We ran r²SCAN on PrIr2P2 [P4/nmm] and found that its volume per atom is 16.7 Å³ per atom.
When La3Mg2Sb3O14 [R-3m] is calculated with r²SCAN, the volume per atom is 13.1 Å³ per atom.
We ran r²SCAN+rVV10 on MgInIO6 [P4_2nm] and found that its volume per atom is 11.5 Å³ per atom.
We ran r²SCAN+rVV10 on Pt3B2 [R-3c] (spin-restricted) and found that its volume per atom is 12.2 Å³ per atom.
When Ca3AsCl3 [Pm-3m] is calculated with r²SCAN+rVV10, the volume per atom is 26.7 Å³ per atom.
When NbRuB [Pmma] is calculated with r²SCAN, the volume per atom is 12.2 Å³ per atom.
When wurtzite boron monophosphide [P6_3mc] is calculated with r²SCAN, the volume per atom is 11.7 Å³ per atom. Measurements on BP (F-43m) find a volume of 11.68 Å³/atom (diffraction).
When Ba3TiO5 [I4/mcm] is calculated with r²SCAN, the volume per atom is 17.6 Å³ per atom.